Compound; Space group; Case; observed; Theory; Remark; Result
TiAl2; Cmmm; +2% uniaxial strain along [010]; -; DFT-PBE; -; "longest distance from Al to its first shell of neighbours 2.929 Å; mean transverse strain -0.424 %"
orthorhombic HfZrTi2N4; No. 47; -; -; MACE-MPA-0 (machine-learned potential); without LO-TO splitting; top optical phonon 579 cm⁻¹
hexagonal Ga2TeSe; No. 187; -; -; PET-MAD-S 1.6+D3(BJ) (machine-learned potential); -; "elastic constant C44 8.27 GPa; Poisson's ratio (Hill average) 0.245"
tetragonal SrYCoO4; No. 107; -; -; DFT-PBEsol; -; volume 11.6 Å³ per atom
bismuth triselenide; -; atomically thin sheet; -; HSE06@PBE; -; computed band gap 1.38 eV
β-BiI; C2/m; +1.5% uniaxial strain along [100]; unstrained BiI (C2/m): volume = 39.78 Å³/atom (diffraction); r²SCAN+D3(BJ); -; volume 41.1 Å³ per atom
monoclinic Fe2PtNi2; No. 8; +1.5% biaxial strain parallel to (001); -; MACE-MPA-0 (machine-learned potential); -; "energy relative to the unstrained cell 3.176 meV/atom; mean in-plane stress, positive in tension 2.609 GPa"
orthorhombic TiWMoSi6; No. 42; -; -; DFT-PBEsol; -; "density 6.784 g/cm³; mean distance to the nearest neighbour 2.610 Å; lattice constant a 4.539 Å; lattice constant b 7.895 Å; lattice constant c 13.56 Å; mean distance from the Ti site to its 10 nearest neighbours 2.620 Å"
B2 AgGd; Pm-3m; -; volume = 24.51 Å³/atom (diffraction); DFT (LDA); -; volume 22.7 Å³ per atom
orthorhombic indium(II) sulfide; -; 1 GPa; InS (orthorhombic, Pnnm) at ambient pressure: smallest direct gap = 2.58 eV (single crystal, 10 K, optical absorption); PBE0@PBE; -; computed smallest direct gap 2.737 eV
rhombohedral GeSi13; No. 160; +2% biaxial strain parallel to (0001); -; DFT-PBE; -; "lattice constant a 3.959 Å; lattice constant c 65.97 Å; density 2.436 g/cm³; mean distance to the nearest neighbour 2.376 Å; shortest distance from Si to its first shell of neighbours 2.364 Å; longest distance from Si to its first shell of neighbours 2.428 Å"
Mg2Zn3O5; R3m; at 2 GPa; -; SevenNet-0 (machine-learned potential); -; volume 12.2 Å³ per atom
tetragonal Fe2CoNi2; No. 107; uniaxially strained by -3.6% along [001], zero transverse strain; -; DFT-PBEsol; -; "density of states within about 0.2 eV of the Fermi level 1.137 states/eV per atom; spin polarisation near the Fermi level -37.67 %; largest spin moment on one atom 2.242 μB; energy relative to the unstrained cell 14.43 meV/atom; uniaxial stress, positive in tension -11.59 GPa"
tetragonal SrCaRu2O6; No. 121; -; -; MACE-MPA-0 (machine-learned potential); -; lowest optical phonon at the zone centre (negative if imaginary) -123.1 cm⁻¹
hexagonal vanadium disilicide; -; -; formation enthalpy = -125.52 kJ/mol (298 K); DFT-r2SCAN; -; energy of formation -0.47 eV per atom
rhombohedral MgZnW2O6; No. 146; -; -; DFT-PBEsol; -; density of states within about 0.2 eV of the Fermi level 0.503 states/eV per atom
trigonal InGa2ScN4; No. 156; -1% uniaxial strain parallel to [0001]; -; DFT-PBEsol; doubtful; mean electronic relative permittivity 6.746
tetragonal ScCo4Al8; No. 139; +1.6% biaxial strain parallel to (110); -; DFT (LDA); -; density of states within about 0.4 eV of the Fermi level 0.657 states/eV per atom
orthorhombic NaTlZn2F6; No. 25; -; -; DFT-PBE; without LO-TO splitting; top optical phonon 468 cm⁻¹
orthorhombic CdZn2S3; No. 44; +0.5% biaxial strain parallel to (100); -; Stillinger-Weber (force field); -; "energy relative to the unstrained cell 0.402 meV/atom; mean in-plane stress, positive in tension 0.594 GPa"
cubic cobalt monosilicide; No. 225; -; -; DFT-r2SCAN; -; "density of states within about 0.2 eV of the Fermi level 0.669 states/eV per atom; mean Fermi velocity 4.938 10⁵ m/s; energy relative to the P213 structure 794.1 meV/atom"
Hf2V; P-3m1; +1% biaxial strain in the (0001) plane; -; PW91; -; density of states within about 0.2 eV of the Fermi level 1.030 states/eV per atom
orthorhombic PtNi3; No. 65; -; -; revTPSS; -; "density of states within about 0.2 eV of the Fermi level 1.348 states/eV per atom; spin polarisation near the Fermi level -66.87 %; largest spin moment on one atom 0.782 μB"
orthorhombic HgCdSeTe; No. 25; -; -; DFT-r2SCAN; -; volume 32.3 Å³ per atom